DFT results

Crystal; Functional; Result; lab value
tetragonal Pt2Si; PBEsol; volume 15.3 Å³/atom; volume 15.49 Å³/atom (diffraction)
B19 MoPt; PBEsol; "density of states within about 0.2 eV of the Fermi level 0.715 states/eV per atom; mean Fermi velocity 3.797 10⁵ m/s; Drude plasma energy (mean over directions) 5.151 eV; resistivity times mean free path, ρλ (mean over directions) 8.900 10⁻¹⁶ Ω m²"; -